First-principles data

Calculations on cubic KTaO₃ with PBE+D3 yield a unit-cell parameter a of 4.004 Å. In experiments on KTaO3 (Pm-3m), a = 3.98 Å (cubic).
Calculations on orthorhombic BaZnF₄ in Cmc2₁, No. 36 with revPBE yield a calculated VBM–CBM gap of 4.65 eV.
Calculations on SrCu2O2 in I41/amd with AM05 yield a unit-cell parameter a of 5.451 Å and a c of 9.748 Å. Experimentally, SrCu2O2 (I41/amd) has a = 5.48 Å (single crystal, X-ray diffraction).
With revPBE+D3, we obtain for orthorhombic KNb₃O₈ in Cmcm, No. 63 (remark: without LO-TO splitting) a highest phonon wavenumber at q = 0 (without LO–TO splitting) of 972 cm^-1.
With AM05, we obtain for zinc-blende MnS a unit-cell parameter a of 5.374 Å. Experiment gives it a = 5.6 Å (sphalerite, 298 K).
Calculations on L12 FePd3 in Pm-3m with LAK yield a unit-cell parameter a of 3.953 Å. As measured, it has a = 3.848 Å (L1_2).
With r2SCAN0, we obtain for α-quartz-type GaAsO₄ in P3₁21, No. 152 a rigidity modulus μ of the isotropic aggregate of 24.2 GPa, an aggregate Young's modulus of 59.5 GPa, a Poisson coefficient ν in the isotropic approximation of 0.229, an elastic constant C11 of 55.5 GPa, an elastic constant C12 of 20.7 GPa and an elastic constant C13 of 22.4 GPa. When GaAsO4 (P3121) is measured, the C11 is 59.3 GPa (by Brillouin spectroscopy, on a single crystal) and the C12 is 21.1 GPa (single crystal, Brillouin spectroscopy).
Calculations on half-Heusler LuPtBi in F-43m with BEEF-vdW yield a formation energy of -0.90 eV atom⁻¹.